rSCAN gives InSbF6 (R-3) an orientationally averaged effective hole mass (harmonic average) of 3.584 m_e. r2SCAN meta-GGA predicts that InAu4Sb3 (Cmmm) (+1.5% biaxial strain in the (010) plane) has a mean atomic volume of 23.5 Å³ per atom. r2SCAN meta-GGA predicts that CoMnB2 (Pmc21) (at 6 GPa) has a magnetic moment of 0.56 Bohr magnetons per atom. As measured, Co0.5Mn0.5B (alloy, Pnma) at ambient pressure has a saturation moment per atom of 0.4245 μB (VSM). HSE06 hybrid DFT gives PuK2Cl6 (C2/m) a largest local magnetic moment (spin contribution) of 3.926 Bohr magnetons. r2SCAN meta-GGA gives BaBi2O4 (Cmcm) a mean atomic volume of 17.4 Å³ per atom. B3LYP gives AuAgBa4O6 (Cmcm) (at 20 GPa) a theoretical minimum direct band gap of 3.233 eV. SevenNet-l3i5 (machine-learned potential) predicts that SnPt2Ca5 (I4/mcm) (on the lattice of Sr5Pt2Sn) has an elastic tensor component C44 of 6.10 GPa, a VRH Poisson's ratio of 0.267, a polycrystalline longitudinal sound velocity of 2.391 km/s, a vt (polycrystal) of 1.349 km/s and an elastic-constant Debye temperature TD of 138.9 K. HSE06 hybrid DFT predicts that Ga6BAs7 (R3m) (remark: doubtful: it includes the strain energy of another functional's geometry) has a formation energy per atom of -0.32 eV/atom. BLYP gives CsIO3 (R3m) (remark: without LO-TO splitting) a maximum zone-center phonon frequency (no LO-TO splitting) of 641 cm⁻¹. HSE06 hybrid DFT predicts that MgLi2Cl4 (Cmmm) has a density of 2.171 g/cm3, a mean nearest-neighbour distance of 2.513 Å, a lattice parameter along the a axis of 7.311 Å, a b of 10.38 Å, a c lattice constant of 3.629 Å and a first-shell ⟨d⟩ at the Cl site of 2.553 Å. rev-vdW-DF2 predicts that LiCdI3 (C2/m) has a mean atomic volume of 37.1 Å³ per atom. PBEsol+D3(BJ)+SOC predicts that δ-SnAu (P63/mmc) has a theoretical E_gap of 0.00 eV. When it is measured, the band gap is 0 eV (B8_1, a metal, no gap). rVV10 gives MnTaSe5 (P21/m) (-0.75% uniaxial strain along [010]) (remark: not the ground state) a longest center-to-vertex distance in the Se coordination polyhedron of 2.818 Å and a mean transverse normal strain of 0.194 %. r2SCAN meta-GGA gives Al6Cu2NiPt (P3m1) (+1% biaxial strain in the (0001) plane) an ε⊥ (normal to the (0001) plane) of -0.400 %. DFT (PBEsol) predicts that InNiF6 (R-3) (spins alternating (0001) planes) has a magnetic moment of 0.00 Bohr magnetons per atom. DFT (PBEsol) gives Al4Si3GeO14 (R-3m) an electron effective mass m* of 0.44 m_e. r2SCAN meta-GGA gives BiSr2SbO6 (R-3) (at 4 GPa) an electron effective mass m* of 0.48 m_e. DFT-LDA gives Pd3Ag2Sn (Cmmm) (remark: doubtful: it includes the strain energy of another functional's geometry) a formation energy per atom of -0.29 eV/atom. r2SCAN meta-GGA gives HgZn2O3 (C2/m) an average nearest-neighbor distance at the 6-coordinate Zn site of 2.220 Å. PET-OMAD-S (machine-learned potential) predicts that NbTiSc2Ge2 (P-4m2) (+1.5% biaxial strain in the (001) plane) has an E_strained − E_unstrained of 4.759 meV per atom and a mean in-plane stress (negative in compression) of 2.735 GPa. SevenNet-l3i5+D3(BJ) (machine-learned potential) predicts that Cu2N2C2SO (Pm) (remark: doubtful: it relaxed to a cell whose proportions differ from the given one's by over 8%) has a bulk modulus B0 of 17 GPa. CAM-B3LYP gives CuWO3F2 (P21/m) (at 16 GPa) a magnetic moment of 0.14 Bohr magnetons per atom. HSE06 hybrid DFT gives Rh4NiCu5 (P3m1) (+0.5% biaxial strain in the (0001) plane) a theoretical E_gap of 0.00 eV. HSE06 hybrid DFT predicts that NbGaBa2O6 (Fm-3m) has a density of 6.808 g/cm3, a mean nearest-neighbour distance of 2.165 Å, a lattice parameter along the a axis of 8.043 Å and an average nearest-neighbor distance at the 6-coordinate Ga site of 2.032 Å.